crystal	symmetry	case	functional	remark	result	lab value
β-carborundum	-	(001) in-plane biaxial strain of +1.5%	GW (G₀W₀@LDA)	-	calculated band gap E_g 2.02 eV	unstrained SiC (β (cubic, diamond-type), F-43m): band gap 2.2 eV
SrYGaO4	I4mm	-	r²SCAN	doubtful: it includes the strain energy of another functional's geometry	enthalpy of formation -2.95 eV/atom	-
Cd2SeTe	P3m1	+1.6% biaxial strain in the (0001) plane	PBE	-	strain energy per atom 3.139 meV per atom; average in-plane stress (σ_xx + σ_yy)/2 (tensile > 0) 1.064 GPa	-
In₃Al₃N₄P₂	No. 156	at a pressure of 6 GPa	LDA	-	density of states N(E) averaged over approximately E_F ± 0.4 eV 0.094 states/eV per atom	-
Na₂Li₂MnO₄	No. 63	-	r²SCAN	-	net magnetization 0.33 μB per atom	-
InAlN₂	No. 156	(0001) in-plane biaxial strain of +2%	LDA	without LO-TO splitting	highest optical phonon frequency at Γ 701 cm^-1	-
Y₅Pb₃	No. 193	+3% biaxial strain parallel to (101̄0), zero out-of-plane strain	PBEsol	-	density of states N(E) averaged over approximately E_F ± 0.4 eV 0.705 states/eV per atom; strain energy per atom 21.28 meV per atom; average in-plane stress (σ_xx + σ_yy)/2 (tensile > 0) 3.894 GPa	-
manganese thiophosphate	No. 12	+3.6% [010]/[100] shear strain	PBE	-	net magnetization 0.00 μB per atom	-
CdZnSSe	No. 38	-	LDA	-	enthalpy of formation -0.37 eV/atom	-
ZrTiSiGe	No. 47	-	PBE	doubtful: it includes the strain energy of another functional's geometry	enthalpy of formation -0.52 eV/atom	-
La₄TlNiO₈	No. 65	-	PBE+U	-	cell length a 5.933 Å; lattice constant b 12.59 Å; lattice constant c 5.904 Å	-
cobalt metal	No. 225	-	PBEsol	-	DOS at E_F 1.158 states/eV per atom; average band velocity magnitude at E_F 3.891 10⁵ m/s; spin polarization ratio near the Fermi energy -74.07 %; shear modulus (VRH average) 121.3 GPa; isotropic Young's modulus in the Voigt–Reuss–Hill (VRH) scheme 311.9 GPa; c11 341.0 GPa	Young's modulus 199.7 GPa (β (fcc), 298 K), C11 225 GPa (298 K); Co (P63/mmc): shear modulus 78.5 GPa (298 K)
VNiF	No. 160	(0001) in-plane biaxial strain of -2.25%	PBEsol	-	density of states N(E) averaged over approximately E_F ± 0.2 eV 0.848 states/eV per atom; average band velocity magnitude at E_F 2.956 10⁵ m/s; strain energy per atom 11.89 meV per atom; average in-plane stress (σ_xx + σ_yy)/2 (tensile > 0) -8.949 GPa	-
titanium(II) bromide	-	nanosheet, uniaxial ε = -1.2% along the shortest lattice translation	PBEsol+SOC	-	E_vac − E_CBM 4.11 eV	-
α-HGaO2	Pnma	-	HSE06	-	calculated E_g (direct) 5.054 eV	HGaO2 (Pnma): band gap 5.27 eV (film)
CdZnO₂	No. 115	uniaxial strain ∥ [100]: +1.5%	PBEsol	-	lattice constant c 4.838 Å; D_calc 6.248 g/cm^3; average nearest-neighbor distance 2.038 Å; shortest Cd nearest-neighbour distance 2.189 Å; d_max from Cd to its first coordination shell 2.191 Å; avg. transverse strain ε_T -0.571 %	-
RuNi₂Ga	No. 225	-	PBEsol	-	lowest ω_opt(Γ) (< 0 if imaginary) 151.1 cm^-1	-
rock-salt scandium mononitride	No. 225	-2.25% biaxial strain parallel to (001), zero out-of-plane strain	PET-MAD-S 1.6 (machine-learned potential)	-	strain energy per atom 20.28 meV per atom; average in-plane stress (σ_xx + σ_yy)/2 (tensile > 0) -13.72 GPa	-
ZrSe2	-	sheet	LDA	-	lowest ω_opt(Γ) (< 0 if imaginary) 113.9 cm^-1	-
1T-palladium diselenide	-	-	rVV10	-	enthalpy of formation -0.26 eV/atom	-
W₂TiMoSe₈	No. 25	(010) in-plane biaxial strain of -1%	r²SCAN+D3(BJ)	-	atomic volume 20.5 Å^3/atom	-
Mg2ZnO3	P-3m1	-	rigid-ion Morse (force field)	-	atomic volume 9.4 Å^3/atom	-
Na2ZnSiO4	Pc	+1.2% biaxial strain in the (001) plane	revPBE	doubtful	m_h* (harmonic average over directions) 4.956 m0	-
CaSn	Cmcm	-	PBEsol	-	D_calc 4.487 g/cm^3; average nearest-neighbor distance 3.063 Å; cell length a 4.741 Å; lattice constant b 11.46 Å; lattice constant c 4.328 Å; mean distance between the tin site and the 2 closest atoms 2.913 Å	a = 4.81, b = 11.54, c = 4.35 Å (base-centered orthorhombic Cmcm, single crystal, single-crystal X-ray diffraction, on the paper's own axes)